BaSr2O3 (barium strontium oxide) (P-3m1) | r2SCAN meta-GGA (remark: without LO-TO splitting) | maximum zone-center phonon frequency (no LO-TO splitting): 433 cm⁻¹
Hf2ZrGa3Al6 intermetallic (Fmmm), +0.8% biaxial strain in the (001) plane | DFT (PBEsol) (remark: without LO-TO splitting) | maximum zone-center phonon frequency (no LO-TO splitting): 326 cm⁻¹
SrAu2O2 (strontium gold oxide) (I4_1/amd) | LDA+U (remark: without LO-TO splitting) | maximum zone-center phonon frequency (no LO-TO splitting): 575 cm⁻¹
LaAg5 intermetallic (F-43m) | DFT (PBEsol) (remark: without LO-TO splitting) | maximum zone-center phonon frequency (no LO-TO splitting): 242 cm⁻¹
Cu2ZnSnS4 (copper zinc tin sulfide) (I-4), -1.2% biaxial strain in the (001) plane | DFT (PBEsol) (remark: without LO-TO splitting) | maximum zone-center phonon frequency (no LO-TO splitting): 344 cm⁻¹; vs measured: unstrained Cu2ZnSnS4 (I-4): highest zone-centre phonon = 352 cm⁻¹ (single crystal, polarised Raman scattering)
LiLuRuH6 (F-43m) | PET-OMAD-S (machine-learned potential) (remark: without LO-TO splitting) | maximum zone-center phonon frequency (no LO-TO splitting): 1904 cm⁻¹
Ge2SiN4 (Fd-3m), +2% biaxial strain in the (111) plane | r2SCAN meta-GGA (remark: without LO-TO splitting) | maximum zone-center phonon frequency (no LO-TO splitting): 840 cm⁻¹
CdHg6Se5Te2 (R3m) | r2SCAN meta-GGA (remark: without LO-TO splitting) | maximum zone-center phonon frequency (no LO-TO splitting): 186 cm⁻¹
CuAt (F-43m) | r2SCAN meta-GGA (remark: without LO-TO splitting) | maximum zone-center phonon frequency (no LO-TO splitting): 117 cm⁻¹
YScN2 (yttrium scandium nitride) (P3m1) | DFT (PBEsol) (remark: without LO-TO splitting) | maximum zone-center phonon frequency (no LO-TO splitting): 600 cm⁻¹
YAlO3 (Pnma), +1.2% uniaxial strain along [100] | r2SCAN meta-GGA (remark: without LO-TO splitting) | maximum zone-center phonon frequency (no LO-TO splitting): 730 cm⁻¹
CsPbBr3 (cesium lead bromide) (R-3c), +3% biaxial strain in the (0001) plane, other dimensions held | HSE06 hybrid DFT (remark: without LO-TO splitting) | maximum zone-center phonon frequency (no LO-TO splitting): 141 cm⁻¹
CdAs2 (cadmium arsenide) (Pna2_1) | DFT (PBEsol) (remark: without LO-TO splitting) | maximum zone-center phonon frequency (no LO-TO splitting): 261 cm⁻¹
Pb4CGe3 (P-4m2), +3% biaxial strain in the (001) plane, other dimensions held | r2SCAN meta-GGA (remark: without LO-TO splitting) | maximum zone-center phonon frequency (no LO-TO splitting): 350 cm⁻¹
B2 TiRu (Pm-3m), +4.5% shear strain between [001] and [110] | DFT-LDA (remark: without LO-TO splitting) | maximum zone-center phonon frequency (no LO-TO splitting): 249 cm⁻¹
Sc2HfAu intermetallic (P4/mmm) | HSE06 hybrid DFT (remark: without LO-TO splitting) | maximum zone-center phonon frequency (no LO-TO splitting): 218 cm⁻¹
V4SiTe8 (F-43m) | PET-OMat-S (machine-learned potential) (remark: without LO-TO splitting) | maximum zone-center phonon frequency (no LO-TO splitting): 288 cm⁻¹
PtAuSn4 (P4/mmm) | DFT (PBEsol) (remark: without LO-TO splitting) | maximum zone-center phonon frequency (no LO-TO splitting): 158 cm⁻¹
Ca5VO6 (C2/m), -2% uniaxial strain along [010] | r2SCAN meta-GGA (remark: not the ground state; without LO-TO splitting) | maximum zone-center phonon frequency (no LO-TO splitting): 499 cm⁻¹
Ni2AgZn (P4/mmm), at 6 GPa | vdW-DF2 (remark: without LO-TO splitting) | maximum zone-center phonon frequency (no LO-TO splitting): 239 cm⁻¹
Zr2Ag3Ge (zirconium silver germanide) (Pmm2), on the lattice of Zr2Zn3Ge | MACE-MPA-0 (machine-learned potential) (remark: without LO-TO splitting) | maximum zone-center phonon frequency (no LO-TO splitting): 318 cm⁻¹
AgCd2GaS4 (silver cadmium gallium sulfide) (Pmn2_1) | r2SCAN meta-GGA (remark: without LO-TO splitting) | maximum zone-center phonon frequency (no LO-TO splitting): 348 cm⁻¹
ordered HgS0.75Te0.25 (P-4m2) | vdW-DF2 (remark: without LO-TO splitting) | maximum zone-center phonon frequency (no LO-TO splitting): 213 cm⁻¹
AgNO3 (R-3c) | r2SCAN meta-GGA (remark: without LO-TO splitting) | maximum zone-center phonon frequency (no LO-TO splitting): 1326 cm⁻¹
Ca2La2Ru intermetallic (P4/mmm) | PET-OMat-S (machine-learned potential) (remark: without LO-TO splitting) | maximum zone-center phonon frequency (no LO-TO splitting): 192 cm⁻¹
Mg2YSbO6 (R-3) | r2SCAN meta-GGA (remark: without LO-TO splitting) | maximum zone-center phonon frequency (no LO-TO splitting): 702 cm⁻¹
WPd2 intermetallic (Immm), +3% biaxial strain in the (001) plane | r2SCAN meta-GGA (remark: without LO-TO splitting) | maximum zone-center phonon frequency (no LO-TO splitting): 225 cm⁻¹
CsWBr6 (R-3m), +4.5% biaxial strain in the (0001) plane, other dimensions held | DFT (PBEsol) (remark: without LO-TO splitting) | maximum zone-center phonon frequency (no LO-TO splitting): 225 cm⁻¹
CaPt4Ag intermetallic (F-43m) | DFT (PBEsol) (remark: without LO-TO splitting) | maximum zone-center phonon frequency (no LO-TO splitting): 251 cm⁻¹
hexagonal Pd2Ge, -3% biaxial strain in the (0001) plane, other dimensions held | PET-OMat-S (machine-learned potential) (remark: without LO-TO splitting) | maximum zone-center phonon frequency (no LO-TO splitting): 265 cm⁻¹
ordered In0.25Al0.75P (Pmm2) | HSE06 hybrid DFT (remark: without LO-TO splitting) | maximum zone-center phonon frequency (no LO-TO splitting): 447 cm⁻¹
Au2CuPS4 (I-4) | r2SCAN meta-GGA (remark: without LO-TO splitting) | maximum zone-center phonon frequency (no LO-TO splitting): 442 cm⁻¹